First-principles data

Task: estimate the PBEsol result for Y2AgGe2 (space group P4/mbm, #127) (biaxially strained by -1% in the (100) plane).
Answer: volume 21.1 Å³/atom

Q: What does PBE give for In2PAs (space group Pmn21, #31) (uniaxial [100] strain of +1%)?
A: The energy relative to the unstrained cell is 0.518 meV/atom and the uniaxial stress, positive in tension is 0.657 GPa.

Q: What does PBE give for AlB2-type HfB2 (space group P6/mmm)?
A: The density of states within about 0.2 eV of the Fermi level is 0.097 states/eV per atom, the shear modulus (Hill average) is 243.5 GPa, the Young's modulus (Hill average) is 553.2 GPa, the elastic constant C11 is 598.3 GPa, the elastic constant C12 is 67.64 GPa and the elastic constant C13 is 126.1 GPa.
In experiments on HfB2 (P6/mmm), the shear modulus is 223 GPa (ceramic) and the Young's modulus is 500 GPa (298 K).

Task: estimate the PBE result for cubic BaSnO3 (space group Pm-3m).
Answer: longitudinal speed of sound in a polycrystal 6.051 km/s, transverse speed of sound in a polycrystal 3.596 km/s and elastic Debye temperature 484.0 K
In experiments on BaSnO3 (Pm-3m), the longitudinal speed of sound is 6.373 km/s (polycrystal, 95% dense, ultrasonic pulse-echo), the transverse speed of sound is 3333 m/s (cubic, single crystal, 298 K, flux-grown) and the Debye temperature is 497 K (single crystal, calorimetric, flux-grown, undoped).

Task: estimate the HSEsol result for SnInHgO4 (space group Pmc21, #26).
Answer: computed band gap 0.00 eV

Task: estimate the WC result for Al3AsSb2 (space group P3m1, #156).
Answer: electron effective mass 0.09 m_e

Q: What does PBEsol give for Nb3Mn3YGe6 (space group P6mm, #183) (biaxially strained by -0.8% in the (0001) plane)?
A: The lattice constant a is 5.338 Å, the lattice constant c is 8.376 Å, the density is 7.778 g/cm³, the mean distance to the nearest neighbour is 2.556 Å, the shortest distance from Nb to its first shell of neighbours is 2.669 Å and the longest distance from Nb to its first shell of neighbours is 2.783 Å.

Task: estimate the bond-order (force field) result for Cd2SeTe (space group P3m1, #156) (biaxially strained by -3% in the (0001) plane).
Answer: lowest optical phonon at the zone centre (negative if imaginary) 53.82 cm⁻¹

Q: What does LAK give for FeLaS3 (space group R3m, #160) (at 6 gigapascals)?
A: The largest spin moment on one atom is 3.274 μB.

Task: estimate the optB88-vdW result for PtMn (space group P4/mmm) (+1% biaxial strain in the (110) plane, other dimensions held) (remark: not the ground state).
Answer: magnetic moment 2.19 μB/atom

Task: estimate the PBE result for TiSi (titanium monosilicide) (space group Cmmm, #65) (biaxially strained by +1.5% in the (001) plane) (remark: without LO-TO splitting).
Answer: highest zone-center phonon 349 cm-1

Q: What does HSE06 give for brannerite-type zinc metavanadate?
A: The computed smallest direct gap is 3.630 eV.
As measured, it has a smallest direct gap of 2.6 eV (powder, diffuse reflectance).

Q: What does RPBE give for zinc-blende aluminum monophosphide (space group F-43m, #216)?
A: The Poisson's ratio (Hill average) is 0.251, the Vickers hardness (empirical estimate) is 7.128 GPa, the longitudinal speed of sound in a polycrystal is 7.920 km/s, the transverse speed of sound in a polycrystal is 4.565 km/s and the elastic Debye temperature is 544.9 K.
In the lab, it shows a microindentation hardness of 5.5 GPa and a Debye temperature of 687 K (300 K).

Task: estimate the PBEsol result for K3RbNa4Se4 (space group P-43m) (on the lattice of K3RbNa4Te4).
Answer: computed smallest direct gap 1.589 eV

Q: What does PBE give for a sheet of MoSSe (remark: doubtful)?
A: The ionization potential is 5.88 eV.

Q: What does PBEsol give for In5N2As3 (space group C2, #5) (biaxially strained by -1.5% in the (001) plane, cell otherwise fixed)?
A: The energy relative to the unstrained cell is 5.731 meV/atom and the mean in-plane stress, positive in tension is -2.825 GPa.

Q: What does LDA give for HfO2 (space group P42/nmc)?
A: The volume is 10.6 Å³/atom.
Experiment gives HfO2 (P21/c) a volume of 11.53 Å³/atom (diffraction).

Task: estimate the PET-OMat-S (machine-learned potential) result for MgPbZn4S6 (space group R3m).
Answer: formation energy -0.81 eV/atom

Q: What does LAK give for Co3TiHfGeSi3 (space group Pm, #6)?
A: The density of states within about 0.2 eV of the Fermi level is 0.614 states/eV per atom.

Task: estimate the PBE+D3(BJ) result for GeSi2O6 (space group C222, #21) (biaxially strained by +1.5% in the (001) plane).
Answer: energy relative to the unstrained cell 1.820 meV/atom and mean in-plane stress, positive in tension 1.353 GPa

Task: estimate the GW (G₀W₀@PBE) result for cubic strontium titanium trioxide (biaxially strained by +0.8% in the (001) plane).
Answer: computed smallest direct gap 3.678 eV
Experiment gives unstrained SrTiO3 (cubic perovskite, Pm-3m) a smallest direct gap of 3.77 eV (single crystal, 300 K, spectroscopic ellipsometry).

Task: estimate the PBEsol result for CuKO (space group I4/mmm, #139).
Answer: density 3.443 g/cm³, mean distance to the nearest neighbour 2.101 Å, lattice constant a 9.168 Å, lattice constant c 5.446 Å and mean distance from the K site to its 4 nearest neighbours 2.702 Å
In experiments on it, a = 9.35, c = 5.44 Å (diffraction). In experiments on CuKO (KAgO type, I-4m2), the density is 3.27 g/cm³ (directly measured density).

Task: estimate the PET-OMat-S (machine-learned potential) result for TiGeSi (space group Fdd2) (+0.8% biaxial strain in the (001) plane).
Answer: energy relative to the unstrained cell 2.053 meV/atom and mean in-plane stress, positive in tension 2.660 GPa

Task: estimate the PBEsol result for a sheet of HfSTe (in the MoSTe lattice) (remark: doubtful).
Answer: work function 5.14 eV

Task: estimate the PET-OMAD-S (machine-learned potential) result for TiHfSr2O6 (space group P4/mmm, #123) (biaxially strained by +2% in the (001) plane).
Answer: energy relative to the unstrained cell 11.38 meV/atom and mean in-plane stress, positive in tension 6.875 GPa

Task: estimate the rigid-ion Morse (force field) result for SnGeO4 (space group Cmmm) (+1% biaxial strain in the (001) plane).
Answer: lowest optical phonon at the zone centre (negative if imaginary) 168.2 cm⁻¹

Q: What does LDA give for Ca2TiSnO6 (space group P4/mmm)?
A: The lowest optical phonon at the zone centre (negative if imaginary) is -151.7 cm⁻¹, the mean electronic relative permittivity is 4.966, the long-wavelength refractive index (mean over directions) is 2.229 and the birefringence (extraordinary less ordinary index) is -0.027.

Task: estimate the HSE06@PBE result for pyrochlore indium digermanate (+2.4% [111] uniaxial strain, lateral dimensions fixed).
Answer: computed band gap 2.41 eV
As measured, unstrained In2Ge2O7 (C2/m) has a band gap of 4.43 eV.

Task: estimate the r2SCAN result for NbW3Si8 (space group P2/m, #10).
Answer: density of states within about 0.4 eV of the Fermi level 0.216 states/eV per atom

Q: What does TPSS give for MnTe (manganese monotelluride) (space group Fm-3m, #225) (NM calculation) (remark: doubtful: it includes the strain energy of another functional's geometry)?
A: The energy relative to the ferromagnetic start is 1550 meV per Mn atom.

Task: estimate the PBE0@PBE result for a sheet of WSe2 (tungsten(IV) selenide).
Answer: computed smallest direct gap 2.675 eV

Q: What does PET-OMAD-S (machine-learned potential) give for V3In3N8 (space group Pm, #6)?
A: The formation energy is -0.33 eV/atom.